- cubic strontium titanate: SevenNet-0 (machine-learned potential) modulus of rigidity (Hill average) 98.94 GPa, polycrystalline Young's modulus (Hill) 247.8 GPa, elastic tensor component C11 302.2 GPa, elastic tensor component C12 99.18 GPa, elastic tensor component C44 97.28 GPa; vs measured: shear modulus = 116.8 GPa, Young's modulus = 267 GPa, C11 = 322 GPa (cubic perovskite, resonant ultrasound spectroscopy), C12 = 100.64 GPa (cubic, single crystal, 298 K), C44 = 125 GPa (cubic perovskite, resonant ultrasound spectroscopy)
- Ge2BiSbTe5 (R3m): optB88-vdW modulus of rigidity (Hill average) 13.88 GPa, polycrystalline Young's modulus (Hill) 36.04 GPa, elastic tensor component C11 63.47 GPa, elastic tensor component C12 23.21 GPa, elastic tensor component C13 17.66 GPa, elastic tensor component C33 36.38 GPa
- FePtNi2 (Cmmm): MACE-MPA-0 (machine-learned potential) modulus of rigidity (Hill average) 83.01 GPa, polycrystalline Young's modulus (Hill) 219.8 GPa, VRH Poisson's ratio 0.324, polycrystalline P-wave velocity 5.135 km s⁻¹, transverse wave speed cT in a polycrystalline solid 2.621 km s⁻¹, ΘD (elastic) 375.2 K
- NaCl-type tin selenide: SCAN modulus of rigidity (Hill average) 32.13 GPa, polycrystalline Young's modulus (Hill) 80.40 GPa, elastic tensor component C11 138.3 GPa, elastic tensor component C12 11.63 GPa, elastic tensor component C44 19.65 GPa, VRH Poisson's ratio 0.251; vs measured: SnSe (Pnma): Poisson's ratio = 0.37 (ultrasonic pulse echo); SnSe (α, Pnma): shear modulus = 16 GPa, Young's modulus = 39 GPa
- Ca2ZnGe3H2 (Pm): PET-OMat-S (machine-learned potential) modulus of rigidity (Hill average) 26.19 GPa, polycrystalline Young's modulus (Hill) 66.09 GPa, VRH Poisson's ratio 0.262, polycrystalline P-wave velocity 4.367 km s⁻¹, transverse wave speed cT in a polycrystalline solid 2.481 km s⁻¹, ΘD (elastic) 314.3 K
- zincblende aluminum nitride: MACE-MPA-0 (machine-learned potential) modulus of rigidity (Hill average) 116.0 GPa, polycrystalline Young's modulus (Hill) 293.1 GPa, elastic tensor component C11 298.6 GPa, elastic tensor component C12 160.4 GPa, elastic tensor component C44 164.2 GPa; vs measured: AlN (P63mc): shear modulus = 127 GPa (typical polycrystalline ceramic, density 3.23 g/cm3); AlN (hexagonal, P63mc): Young's modulus = 310 GPa
- ordered InGa0.5Al0.5O3 (P-6m2): DFT-PBE modulus of rigidity (Hill average) 79.43 GPa, polycrystalline Young's modulus (Hill) 207.0 GPa, elastic tensor component C11 268.1 GPa, elastic tensor component C12 136.3 GPa, elastic tensor component C13 122.8 GPa
- Sc2YN3 (Immm): PET-OMAD-S (machine-learned potential) modulus of rigidity (Hill average) 141.0 GPa, polycrystalline Young's modulus (Hill) 338.3 GPa